Computed values

InTe (Fm3̄m) | r2SCAN | R(589 nm): 43.67 % | n(589 nm): 4.322 | extinction coefficient k at 589 nm: 1.539 | n(193 nm): 1.225 | extinction coefficient k at 193 nm: 1.405
TiAlAgS₄ (C2) | HSE06 | average nearest-neighbor distance at the 4-coordinate Ti site: 2.275 Å
ZrPdHg2 (P4/mmm) | PET-OMat-S (machine-learned potential) | atomic volume: 20.3 Å3/atom
AlCd₂O₄ (I4/mmm) | LDA | D(E) averaged from about 0.2 eV below to about 0.2 eV above EF: 0.926 states/eV per atom
Ru₄MoHf₅ (P4/mmm) | PBEsol (remark: without LO-TO splitting) | highest optical phonon frequency at Γ: 220 cm-1
InN | SCAN | atomic volume: 15.5 Å3/atom; vs experimental value: volume = 15.39 Å³/atom (diffraction)
α-tetrathiafulvalene (C₆H₄S₄), at 1.5 GPa | LDA | computed direct gap Eg,dir: 0.990 eV
Ga₄Cu₂AgIr (P3m1) | HSE06 | D(E) averaged from about 0.2 eV below to about 0.2 eV above EF: 0.178 states/eV per atom
C₄H₁₀O (P1), at 1.5 GPa | HSE06+D3(BJ) (remark: doubtful: the cell isn't fully relaxed) | lowest zone-center optical phonon frequency (negative if imaginary): 66.15 cm-1
Li₃Pt₃Ca₅Sr (Cm) | r²SCAN+SOC (remark: doubtful: the average over energy may be far from the value at the Fermi level itself, and can even change the other way) | D(E) averaged from about 0.4 eV below to about 0.4 eV above EF: 0.521 states/eV per atom
Mo₄Ti₃ (I4/mmm), at 2.5 GPa | r2SCAN | (V − V0)/V0: -1.347 %
Cu₂Mo₂Nb₃ (R3m), at 3 GPa | r2SCAN | unit-cell edge length a: 2.766 Å | lattice parameter c: 49.72 Å | volumetric mass density: 9.036 g cm⁻³ | average nearest-neighbor distance: 2.687 Å | shortest center-to-vertex distance in the Cu coordination polyhedron: 2.497 Å | largest Cu–ligand distance in the first coordination shell: 2.766 Å